Task: estimate the r²SCAN result for Bi2Sn8HgIr9 (R-3m, #166).
Answer: volume 21.0 Å³ per atom

Q: What does r²SCAN give for the (110) surface of WFeSi (F-43m) (no spin)?
A: The surface formation energy is 3.25 J m⁻².

Task: estimate the r²SCAN+rVV10 result for the (100) surface plane of VTaO4 (P-421m, #113).
Answer: surface formation energy 1.59 J m⁻²

Q: What does r²SCAN+U give for Al7Cr8Sb8PoO48 (Cmm2) (remark: the magnetic order is undecided)?
A: The net spin moment is 0.24 μB/atom.

Q: What does r²SCAN+rVV10 give for MgCu2SiTe4 (Pmn21, #31)?
A: The D_calc is 5.22 g/cm3, the formation energy with respect to competing phases is 27 meV/atom and the cohesion energy is 3.43 eV atom⁻¹.

Task: estimate the r²SCAN+rVV10 result for Na2SeS4 (P21/c).
Answer: net spin moment 0.00 μB/atom

Task: estimate the r²SCAN result for the (111) surface of OsSeS (P213).
Answer: surface formation energy 1.58 J m⁻²

Q: What does r²SCAN give for Zn3Pd3IrLi (Cmme, #67)?
A: The net spin moment is 0.00 μB/atom.

In experiments on Y2O3 (Ia-3), the volume is 14.90 Å³/atom (295 K, diffraction).
Task: estimate the r²SCAN+U result for cubic Y2O3 (Ia-3).
Answer: volume 14.9 Å³ per atom

Q: What does r²SCAN give for WBe2BaN4 (P31c, #159)?
A: The calculated minimum direct band gap is 3.07 eV.

Q: What does r²SCAN give for Be2GeSiN4 (Pmn21, #31)?
A: The ΔHf is -1.08 eV atom⁻¹.

Task: estimate the r²SCAN result for the (201) surface plane of Nb2N3 (Pnma, #62).
Answer: surface formation energy 1.89 J m⁻²

Q: What does r²SCAN+rVV10 give for the (100) surface plane of spinel CdLu2Se4?
A: The surface formation energy is 0.73 J m⁻².

As measured, Si3N4 (P31c) has an optical gap of 5.6 eV (powder, diffuse reflectance edge).
Task: estimate the HSE06 result for α-silicon nitride.
Answer: calculated minimum direct band gap 6.21 eV

Task: estimate the band alignment in G0W0 (on r²SCAN's bands) result for the (110) surface plane of BeHgSe2 (I-42d, #122).
Answer: E_vac − E_VBM at the G0W0 level 6.63 eV and depth of the G0W0 conduction band minimum below the vacuum level at the most stable surface 4.50 eV

Task: estimate the r²SCAN result for the (031) surface plane of In6Cu6Sr (Immm, #71).
Answer: surface formation energy 0.91 J m⁻²